DFT results

formula  space group  case  observed  method  remark  result
Rh<sub>5</sub>Ni  No. 164  -  -  SevenNet-l3i5 (machine-learned potential)  without LO-TO splitting  highest-frequency Γ mode without LO–TO splitting 306 1/cm
Cu<sub>8</sub>Ga  No. 139  -  -  PET-OMat-S (machine-learned potential)  -  frequency of the lowest Γ-point optical mode (negative values denote imaginary frequencies) 133.8 1/cm
Rh<sub>2</sub>CoSn  No. 139  -  saturation moment per atom 0.61 μB  LDA  -  net spin moment 0.5 μ_B/atom
Ta<sub>4</sub>IrZn<sub>3</sub>  No. 47  same cell size and shape as Hf<sub>4</sub>IrZn<sub>3</sub>  -  OFR2  -  calculated E<sub>gap</sub> 0.0 eV
TaNbS<sub>4</sub>  No. 164  (0001) in-plane biaxial strain of -1%  -  HSE06+D3(BJ)  -  D(E) averaged from about 0.4 eV below to about 0.4 eV above E<sub>F</sub> 0.546 states/eV per atom; strain energy per atom 3.426 meV/atom; average of the two in-plane principal stresses (tension taken as positive) -3.046 GPa
Ir7Al  I4/mmm  on the lattice of Ni7Al  -  HSE12  -  calculated E<sub>gap</sub> 0.0 eV
CdPb<sub>3</sub>Zn<sub>2</sub>O<sub>6</sub>  No. 35  -  -  rev-vdW-DF2  -  conduction-band effective mass 0.66 m_e
L12 PuPd<sub>3</sub>  -  -  volume 16.94 Å³/atom (diffraction)  PBEsol  not the ground state  mean atomic volume 17 Å³/atom
Sc<sub>2</sub>InGaO<sub>6</sub>  No. 146  ordered R3 structure with 33% unlike-atom pairs  -  MACE-MPA-0 (machine-learned potential)  -  E<sub>form</sub> -2.7 eV atom⁻¹
Sc<sub>4</sub>Au<sub>3</sub>Cu  No. 123  (001) in-plane biaxial strain of -0.75%  -  PBEsol  doubtful  strain energy per atom 1.126 meV/atom
AgRu<sub>7</sub>  No. 225  same cell size and shape as AgAl<sub>7</sub>  -  optB86b-vdW  -  calculated E<sub>gap</sub> 0.0 eV
VZnHgGa  No. 38  -  -  HISS  doubtful: it includes the strain energy of another functional's geometry  relative energy E<sub>rel</sub> (reference: Pmmm ordering) 15.29 meV/atom
IrCo2NiSi4  Pmmm  -  -  PBEsol  -  mean atomic volume 11 Å³/atom
MnFe<sub>2</sub>Ni  No. 123  -  -  MEAM (force field)  -  C<sub>44</sub> 69.77 GPa; VRH Poisson's ratio 0.356; polycrystalline longitudinal elastic wave velocity v<sub>l</sub> 5.397 km s⁻¹; transverse sound velocity v<sub>t</sub> of the polycrystalline aggregate 2.549 km s⁻¹; Debye temperature Θ<sub>D</sub> from the average sound velocity 375.1 K
NaRuO3  R-3c  -  -  PBEsol+DMFT  not the ground state  largest lasting magnetic moment of any d shell in the paramagnetic regime 1.104 μB; largest instantaneous d-shell moment m<sub>inst</sub> 1.947 μB; quasi-particle mass in units of the bare band mass 2.293
Sc<sub>3</sub>Rh<sub>2</sub>Pt  No. 123  -  -  HSE06  doubtful: the k-mesh, or the interpolation on it, may be too coarse  D(E) averaged from about 0.2 eV below to about 0.2 eV above E<sub>F</sub> 0.317 states/eV per atom
MgLaCu<sub>2</sub>  No. 225  -  -  WC  -  D(E) averaged from about 0.2 eV below to about 0.2 eV above E<sub>F</sub> 0.801 states/eV per atom; average Fermi velocity 4.030 10⁵ m/s
MgHfPtZn  No. 131  (001) in-plane biaxial strain of +2.4%  -  mBEEF  -  mean atomic volume 17 Å³/atom
Ga<sub>2</sub>AsSb  No. 43  I-42d site ordering  GaAs0.5Sb0.5 (alloy, F-43m): band gap 0.81 eV  PBEsol  -  calculated E<sub>gap</sub> 0.2 eV
hexagonal W<sub>2</sub>N<sub>3</sub>  -  uniaxially strained by +3.6% along [0001], zero transverse strain  -  MS-PBEl  -  D(E) averaged from about 0.2 eV below to about 0.2 eV above E<sub>F</sub> 0.373 states/eV per atom
LiNbS<sub>3</sub>  No. 148  -  -  MACE-MPA-0 (machine-learned potential)  -  mean atomic volume 20 Å³/atom
CaCuAuSn<sub>2</sub>  No. 13  -  -  r²SCAN+D3(BJ)  doubtful: it includes the strain energy of another functional's geometry  E<sub>form</sub> -0.4 eV atom⁻¹
Ca<sub>3</sub>PBrCl<sub>2</sub>  No. 123  -  -  PBEsol  -  mean atomic volume 26 Å³/atom
Sc4CoPt3  Pmm2  -  -  PBEsol  doubtful  maximum atom-resolved spin moment 0.266 μB